DFT results

Task: estimate the PET-OMat-S (machine-learned potential) result for CdCrTe2 (space group R3m) (remark: without LO-TO splitting).
Answer: highest Γ-point phonon frequency 194 1/cm

Task: estimate the PET-OMat-S (machine-learned potential) result for In6Ga2Te7S (space group Amm2) (ε_[100] = -1%, uniaxial).
Answer: energy relative to the unstrained structure 0.454 meV per atom and axial stress under uniaxial loading (tensile positive) -0.457 GPa

Q: What does PBEsol give for NaSnP (space group P63mc) (remark: without LO-TO splitting)?
A: The highest Γ-point phonon frequency is 318 1/cm.

Task: estimate the SevenNet-0 (machine-learned potential) result for ZnBi2TiO6 (space group Amm2).
Answer: cell volume per atom 15.2 Å3/atom

Task: estimate the HSE06@PBE result for Ge2NPO (space group Cc) (+3.6% biaxial strain in the (001) plane).
Answer: calculated min. direct gap 3.146 eV

Task: estimate the B3LYP result for ScInGaN3 (space group Imm2) (under biaxial strain of +2.4% in the (001) plane).
Answer: calculated min. direct gap 2.965 eV

Q: What does PBEsol give for α-LiH2N (space group I-4) (external pressure of 6 GPa)?
A: The cell volume per atom is 6.6 Å3/atom.
In experiments on LiH2N (I-4) at ambient pressure, the volume is 8.13 Å³/atom (diffraction).

Task: estimate the GW (G0W0@PBE) result for BN (space group P-6m2).
Answer: calculated min. direct gap 6.181 eV
Experimentally, BN (hexagonal (h-BN), P63/mmc) has a smallest direct gap of 6.45 eV (film, doped, 300 K, photocurrent excitation spectroscopy).

Task: estimate the PET-MAD-S 1.6 (machine-learned potential) result for Ga2S2Se (space group Imm2) (under biaxial strain of +1.2% in the (100) plane).
Answer: energy relative to the unstrained structure 1.674 meV per atom and mean in-plane stress σ_∥ (positive = tensile) 0.935 GPa

Task: estimate the PBEsol result for HfNbSi2C4 (space group P3m1) (-0.75% uniaxial strain along [0001]).
Answer: cell volume per atom 12.5 Å3/atom

Task: estimate the rSCAN result for Ir.
Answer: cell volume per atom 14.3 Å3/atom
Experimentally, it has a volume of 14.15 Å³/atom (diffraction).

Q: What does HSE06@PBE give for Ba2SrWO6 (space group R-3)?
A: The calculated energy band gap is 4.80 eV.

Task: estimate the r2SCAN result for La3TiAl2O9 (space group Cmmm) (under biaxial strain of -0.8% in the (001) plane).
Answer: maximum distance from Ti to its first-shell neighbors 1.977 Å and strain perpendicular to the (001) plane 0.635 %

Task: estimate the PBE result for ordered Ge0.25Si0.75O2 (space group P2/m) (under biaxial strain of +1% in the (001) plane).
Answer: average electron effective mass 0.42 mₑ

Q: What does PBEsol give for a 2D slab of ReTe2 (at the lattice parameters of WTe2)?
A: The magnetization M is 0.29 μ_B/atom.

Q: What does PBEsol give for MnFe2Al (space group I4/mmm) (+2% (100) biaxial strain, out-of-plane dimension fixed)?
A: The maximum local spin moment is 2.253 Bohr magnetons, the energy relative to the unstrained structure is 14.28 meV per atom and the mean in-plane stress σ_∥ (positive = tensile) is 10.04 GPa.